Computed values

PdSe (P63mc) by PET-OMAD-S (machine-learned potential) => atomic volume 21.5 Å3/atom [expt.: PdSe (P42/mbc): volume 19.50 Å³/atom (153 K, diffraction)]
monoclinic Mn<sub>2</sub>SnMoO<sub>7</sub> (#8), -2% biaxial strain in the (001) plane by LDA => highest spin moment of any atom 4.172 Bohr magnetons, strain energy 6.199 meV per atom, average in-plane stress (tensile positive) -3.422 GPa
cubic ZnS (#225), on the lattice of AsS by LDA => calculated energy band gap 0.00 eV [expt.: unstrained ZnS (phase not stated): band gap 3.6 eV (300 K)]
SiTe2, sheet by r2SCAN (remark: doubtful) => work function φ 5.01 eV
ZrVN2 (Imm2) by PET-OMat-S (machine-learned potential) (remark: without LO-TO splitting) => top zone-centre optical mode 621 cm⁻¹
tetragonal NaAgF<sub>2</sub> (#123) by BLYP (remark: without LO-TO splitting) => top zone-centre optical mode 264 cm⁻¹
In3GaSb4 (R3m) by optB88-vdW (remark: doubtful: it includes the strain energy of another functional's geometry) => heat of formation -0.11 eV/atom
tetragonal CdZnCl<sub>4</sub> (#82) by AM05+U => reciprocal of the direction-averaged inverse hole effective mass 1.226 m_e
wurtzite InP (P63mc), +1.2% uniaxial strain along [0001] by PBEsol => lattice parameter along the a axis 4.138 Å, unit-cell parameter c 6.894 Å, calculated density 4.736 g/cm3, average distance from each atom to its closest neighbor 2.546 Å, shortest P–neighbor distance in the first coordination shell 2.546 Å, distance from P to its farthest first-shell neighbor 2.566 Å [expt.: InP (P63mc): a = 4.142, c = 6.801 Å (nanostructure, X-ray diffraction); unstrained InP (F-43m): density 4.787 g/cm³ (300 K)]
monoclinic CuC<sub>5</sub>N<sub>3</sub>H<sub>4</sub>S (#4), at 2 GPa by HSE06 => calculated direct band gap 2.444 eV
cubic Rb (#229) by PET-OMat-S (machine-learned potential) => bulk elastic modulus 4 GPa [expt.: bulk modulus 2.6 GPa (cubic, 298 K)]
Pt (Im-3m) by GFN1-xTB (tight binding) => atomic volume 17.2 Å3/atom [expt.: Pt (Fm-3m): volume 15.08 Å³/atom (diffraction)]
tetragonal La<sub>2</sub>ScAlO<sub>6</sub> (#87) by r2SCAN => reciprocal of the direction-averaged inverse hole effective mass 1.013 m_e
trigonal CdZnS<sub>2</sub> (#156), -0.75% uniaxial strain along [1-100] by PBE => mean transverse strain ε<sub>trans</sub> 0.233 %
trigonal ScGe<sub>2</sub>SbTe<sub>5</sub> (#156), +0.75% shear strain between [11-20] and [0001] by LDA => reciprocal of the direction-averaged inverse hole effective mass 0.108 m_e
trigonal HfMoN<sub>2</sub> (#164) by PBE => atomic volume 11.0 Å3/atom